First-principles data

Crystal & Symmetry & Case & Functional & Calculated band-gap energy [eV] & measured \\
\hline
Zr$_{2}$Ir$_{2}$SnAl & P$\bar{6}$m2, #187 & on the lattice of Zr2Ir2GaAl & HSE & 0.00 & - \\
C$_{20}$H$_{20}$F$_{6}$O$_{4}$PS$_{12}$ & P$\bar{1}$, #2 & -0.75% uniaxial strain along [010] & HSE06+D3(BJ) & 0.00 & - \\
MgLa$_{2}$SnO$_{6}$ & R$\bar{3}$, #148 & - & r2SCAN0 & 7.22 & - \\
C$_{23}$H$_{11}$F$_{5}$O$_{2}$S$_{2}$ & P$\bar{1}$, #2 & at 2 GPa & LDA & 1.47 & - \\
Cs$_{3}$Na$_{3}$As$_{2}$ & P3m1, #156 & - & GGA-PBEsol & 0.00 & - \\
BaCaO2 & P4/mmm & - & HSE & 3.49 & - \\
sodium thioarsenate (Na$_{3}$AsS$_{4}$) & I$\bar{4}$2m, #121 & on the lattice of Ag3AsS4 & LAK & 2.99 & - \\
Rb4F3Br & Pmmm & - & HSE & 5.74 & - \\
Bi$_{4}$S$_{2}$TeSeCl$_{4}$ & Cm, #8 & - & HSE06+D3 & 1.82 & - \\
CsCl-type calcium telluride & - & at 1.5 GPa & HSE & 0.32 & CaTe (Fm-3m) at ambient pressure: optical gap 4.1 eV \\
Pb$_{2}$CdBr$_{6}$ & P$\bar{3}$1m, #162 & -1.5% uniaxial strain along [11-20] & LDA & 2.56 & - \\
VMoSe4 & Cm & - & HSE06+D3(BJ) & 0.00 & - \\
Sc2GeTe4 & C2/m & - & SCAN0 & 1.47 & - \\
tetragonal yttrium niobate & I4$_{1}$/a, #88 & - & HSE & 5.45 & YNbO4 (C2/c): band gap 4.4 eV (transmittance) \\
MoClI3 & P63mc & - & HSE06+D3 & 1.87 & - \\
C-type lutetium pyrosilicate & - & - & B3PW91 & 6.79 & optical gap 7.15 eV (10 K, exciton peak in synchrotron VUV luminescence excitation) \\
LiIn$_{3}$Sb$_{2}$Te$_{2}$ & P$\bar{4}$m2, #115 & - & evGW@r2SCAN & 1.07 & - \\
BiSF & Pnma, #62 & - & DD-RSH-CAM & 2.78 & - \\
UNi2B2C & I4/mmm & +0.75% uniaxial strain along [110] & r²SCAN & 0.00 & - \\
SnZn5Se5Te & P3m1 & - & r²SCAN & 0.00 & - \\
BaIrPb & P4/nmm, #129 & - & optB86b-vdW & 0.00 & - \\
monoclinic Ag2 S1 Sn1 Te3 Zn1 & Cm & - & WC & 0.00 & - \\
Hf$_{3}$B$_{2}$N & P$\bar{3}$m1, #164 & +2.4% uniaxial strain along [0001], other dimensions held & r2SCAN+SOC & 0.00 & - \\
Fe2WCSn & P4/mmm & -2% biaxial strain in the (001) plane & HSE & 0.00 & - \\